Simulation summary

GGA-PBEsol gives elpasolite caesium silver antimony chloride (+3.6% shear strain between [110] and [001]) a calculated minimum direct band gap of 2.202 eV.
HSE06@PBE gives SrAg₄PbO₄ (space group C2) a calculated minimum direct band gap of 3.062 eV.
GGA-PBE predicts that BaSrZr₂O₆ (space group P4/mmm) (+1.5% biaxial strain in the (001) plane, other dimensions held) has a calculated minimum direct band gap of 3.451 eV.
HSE gives Zr₄HfO₁₀ (space group Immm) (at 3 GPa) a calculated minimum direct band gap of 5.174 eV.
HSE06@PBE predicts that orthorhombic stannous selenide (space group Pnma) (+3.6% shear strain between [001] and [100]) (remark: doubtful: the step to a band edge, which was taken from another method's bands, may not hold here) has a calculated minimum direct band gap of 1.197 eV. In the lab, unstrained SnSe (orthorhombic layered, Pnma) shows a smallest direct gap of 1.06 eV (single crystal, 300 K, spectroscopic ellipsometry).
HSE gives GeSi₃ (space group P6̄m2) (-0.75% biaxial strain in the (11-20) plane) a calculated minimum direct band gap of 1.322 eV.
GGA-PBEsol gives AlNbO₄ (aluminum orthoniobate) (space group Imm2) (+1% biaxial strain in the (001) plane) a calculated minimum direct band gap of 3.664 eV.
WC predicts that MgCd₂HgTe₄ (space group Cm) (-1.2% uniaxial strain along [001]) has a calculated minimum direct band gap of 0.720 eV.